Simulation summary

Q: What does HSE give for a neutral Ga monovacancy (VGa) (site 1 of 2) in SrGa4O7 in #31 (supercell of 48 atoms) (remark: doubtful)?
A: The calculated maximum gap around the Fermi energy is 2.711 eV.

Task: estimate the r²SCAN result for Sb substituting for Se in chalcopyrite AgAlSe2 in I-42d (1 in 16) (remark: doubtful).
Answer: calculated maximum gap around the Fermi energy 0.864 eV
As measured, undoped AgAlSe2 (I-42d) has a band gap of 2.7 eV (powder, diffuse reflectance).

Task: estimate the HISS result for Ca2AgO6At in R3.
Answer: calculated maximum gap around the Fermi energy 3.401 eV and calculated energy separation between the highest filled and lowest empty states 0.821 eV

Task: estimate the r²SCAN result for a Ge-for-Pb substitution (GePb) in a sheet of PbFAt (1/8 substitution).
Answer: calculated maximum gap around the Fermi energy 1.796 eV and calculated energy separation between the highest filled and lowest empty states 1.796 eV

Q: What does r²SCAN give for a Rh-for-Pt substitution (RhPt) in Fr2PtH2 in #139 (1/5 substitution)?
A: The calculated maximum gap around the Fermi energy is 0.443 eV and the calculated energy separation between the highest filled and lowest empty states is 0.158 eV.

Task: estimate the HSE result for Mn substituting for Ag (next to 7 Ag and 3 Te) in RbAg3Te2 in P-1 (1 in 18) (remark: doubtful: the moment doesn't fit the electron count, so bands are partly filled on this k-mesh).
Answer: calculated maximum gap around the Fermi energy 0.493 eV, calculated energy separation between the highest filled and lowest empty states 0.000 eV, total magnetic moment per cell 4.25 Bohr magnetons and maximum local spin moment 4.403 Bohr magnetons

Q: What does HSE give for SrPdTe in #194?
A: The calculated maximum gap around the Fermi energy is 0.466 eV and the calculated energy separation between the highest filled and lowest empty states is 0.466 eV.

Task: estimate the DD-r2SCANH result for a Pb-for-Ag substitution (PbAg) in RbAgZnSe2 in #12 (1/6 substitution) (remark: doubtful).
Answer: calculated maximum gap around the Fermi energy 1.669 eV

Task: estimate the HSE result for a Zn-for-Mg substitution (ZnMg) in Ca3MgO4 in #47 (1/4 substitution).
Answer: calculated maximum gap around the Fermi energy 5.200 eV and calculated energy separation between the highest filled and lowest empty states 5.200 eV

Q: What does B1WC give for BaAgAuS2 in C2/m?
A: The calculated maximum gap around the Fermi energy is 1.626 eV and the calculated energy separation between the highest filled and lowest empty states is 1.626 eV.

Task: estimate the HSEsol result for a neutral S monovacancy (VS) (6-fold site) in KThCuS3 in #63 (supercell of 36 atoms).
Answer: calculated maximum gap around the Fermi energy 1.592 eV and calculated energy separation between the highest filled and lowest empty states 0.924 eV
When undoped KThCuS3 (Cmcm) is measured, the optical gap is 2.95 eV (at an unstated temperature, by optical spectroscopy).

Q: What does HSE give for a Si-for-Al substitution (SiAl) (4-fold site) in Mg2InAl3O8 in #12 (1/6 substitution)?
A: The calculated maximum gap around the Fermi energy is 4.419 eV and the calculated energy separation between the highest filled and lowest empty states is 0.000 eV.

Q: What does HSE give for an As-for-Se substitution (AsSe) (site 2 of 2) in Cd2Hg3S3Se2 in #44 (1/6 substitution)?
A: The calculated maximum gap around the Fermi energy is 0.474 eV and the calculated energy separation between the highest filled and lowest empty states is 0.000 eV.

Q: What does LAK give for Br substituting for N in cubic Hf3N4 in I-43d (1 in 16)?
A: The calculated maximum gap around the Fermi energy is 2.065 eV and the calculated energy separation between the highest filled and lowest empty states is 0.000 eV.
In experiments on undoped Hf3N4 (I-43d), the band gap is 1.8 eV (at an unstated temperature, by x-ray absorption and emission).

Task: estimate the r2SCAN0+SOC result for antiferroelectric lead zirconium oxide.
Answer: calculated maximum gap around the Fermi energy 4.624 eV and calculated energy separation between the highest filled and lowest empty states 4.624 eV

Q: What does HSE give for a B-for-Ge substitution (BGe) in SrCu2GeSe4 in #40 (1/4 substitution)?
A: The calculated maximum gap around the Fermi energy is 1.681 eV and the calculated energy separation between the highest filled and lowest empty states is 0.000 eV.